Compound  Space group  System  experiment  Theory  Remark  Result
SnTiCuS₄  Imma, No. 74  -  -  PBE  -  bulk modulus B 72 GPa
Ni₆BaC₂  Fd-3m, No. 227  -  -  r2SCAN+rVV10  -  density ρ 7.13 g/cc; cohesive energy 5.22 eV atom⁻¹; DOS at the Fermi level 0.57 per eV per atom
Ta₂B  I4/mcm, No. 140  -  -  r2SCAN  -  ΔHf -0.59 eV atom⁻¹
NbNaO₃  P6₃/m, No. 176  -  NbNaO3 (orthorhombic, Pbcm): formation enthalpy -1287 kJ/mol, or -2.668 eV/atom (298 K)  r2SCAN  -  ΔHf -2.68 eV atom⁻¹
Fe₂MnSe₄  I222, No. 23  -  -  r2SCAN  -  ΔHf -0.51 eV atom⁻¹
VAg₃O₄  P-43n, No. 218  -  -  r2SCAN  -  net magnetic moment μ 0.00 μB per atom
V₃Mg₅O₈  P2, No. 3  -  -  r2SCAN+U  -  V/N 9.6 Å³/atom
NaHSe  Cc, No. 9  -  -  HSE06  -  calculated minimum direct band gap 3.70 eV
GeSeS  Pmm2, No. 25  gap: HSE06, wavelength: 589, thickness: 500  -  r2SCAN+rVV10 with independent particles and HSE06's gap, at 589 nm  -  589 nm refractive index 2.69; birefringence at a wavelength of 589 nm 0.417
CsTlH2  Cmcm  -  -  r2SCAN  -  ΔHf -0.11 eV atom⁻¹
ReTi₅Si₄  P4/m, No. 83  -  -  r2SCAN  -  net magnetic moment μ 0.00 μB per atom
CuNaO₂  R-3m, No. 166  -  -  r2SCAN  -  density ρ 4.91 g/cc; E_compound − E_competing phases 42 meV/atom; cohesive energy 3.78 eV atom⁻¹
Ni₁₀Mn₅Y₃  P6mm, No. 183  -  -  r2SCAN+rVV10  -  largest local moment 3.35 μB; magnetization 0.29 T; abs(P(EF)) 33 %; energetic preference for ferromagnetism over the lowest-lying alternative ordering -97 meV per magnetic atom
Mg₃ErLiO₅  Cm, No. 8  -  -  the learned potential PET-OMat, at its own relaxed structure and not DFT's  -  V0 (MLIP-relaxed structure) 10.59 Å³/atom; ML-potential energy of formation for structures optimised with the same potential -2.751 eV atom⁻¹; ML-potential decomposition energy (negative if stable, all structures relaxed with the same potential) 65 meV/atom
Ta3WC3  R-3m  -  -  r2SCAN  -  V/N 12.0 Å³/atom
Pb₂CsBrF₄  P-3m1, No. 164  -  -  HSE06  -  ΔHf -2.21 eV atom⁻¹
YNiSi2  Cmcm  -  -  r2SCAN  -  density ρ 5.19 g/cc; cohesive energy 5.34 eV atom⁻¹; DOS at the Fermi level 0.47 per eV per atom
MoCeBa₂O₆  P4/mnc, No. 128  -  -  r2SCAN+U  -  density ρ 6.51 g/cc; E_compound − E_competing phases 11 meV/atom
CuCl2  Pnnm  -  CuCl2 (C2/m): ordered moment 0.5 μB (for Cu, at 2 K, by neutron diffraction, on a powder)  r2SCAN+rVV10  the magnetic order is undecided  largest local moment 0.58 μB; magnetization 0.18 T; energetic preference for ferromagnetism over the lowest-lying alternative ordering -0.2 meV per magnetic atom
CrO₃H  P1, No. 1  -  -  r2SCAN  -  density ρ 3.06 g/cc; cohesive energy 4.43 eV atom⁻¹
CuNiSe₂O₆  P2₁/c, No. 14  -  -  r2SCAN+U  -  ΔHf -0.95 eV atom⁻¹
MgUF6  R-3  -  -  r2SCAN+rVV10  -  density ρ 5.47 g/cc; cohesive energy 5.55 eV atom⁻¹
Re6BeB2  I4/mcm  -  -  r2SCAN  -  ΔHf -0.26 eV atom⁻¹
NiCsBr₃  P6₃/mmc, No. 194  -  -  r2SCAN+U+rVV10  -  net magnetic moment μ 0.00 μB per atom
CrTiAs  Pnma, No. 62  double counting: fixed, kelvin: 600  -  PBEsol+DMFT at 600 K with a fixed double counting, paramagnetic  -  charge gap of the paramagnetic DMFT solution 0.0 eV; DMFT mass enhancement 1/Z 2.6; Sommerfeld parameter γ per f.u. in dynamical mean-field theory (DMFT) 23.3 mJ/(mol K²); largest long-time local moment (z component, paramagnetic DMFT) 1.5 μB; max. local √⟨m_z²⟩ (DMFT) 2.49 μB
YLiCs₂H₆  Fm-3m, No. 225  -  -  r2SCAN  -  density ρ 3.34 g/cc; cohesive energy 2.47 eV atom⁻¹
PbInTi₆  P4/mmm, No. 123  -  -  r2SCAN  -  V/N 18.5 Å³/atom
CoO₂H₂F  P2₁2₁2₁, No. 19  -  -  r2SCAN+U+rVV10  -  density ρ 4.32 g/cc
Ru₄MoLaGe₃  I4mm, No. 107  -  -  r2SCAN  -  density ρ 9.49 g/cc; E_compound − E_competing phases 21 meV/atom; cohesive energy 5.62 eV atom⁻¹; DOS at the Fermi level 0.35 per eV per atom
Hg₃Cs₂S₄  Ibam, No. 72  -  band gap 2.81 eV (direct)  HSE06  -  calculated minimum direct band gap 2.90 eV
half-Heusler BiPtCe  -  -  -  r2SCAN  -  net magnetic moment μ 0.00 μB per atom
MoZr₃O₉  P-3, No. 147  -  -  r2SCAN+rVV10  -  net magnetic moment μ 0.00 μB per atom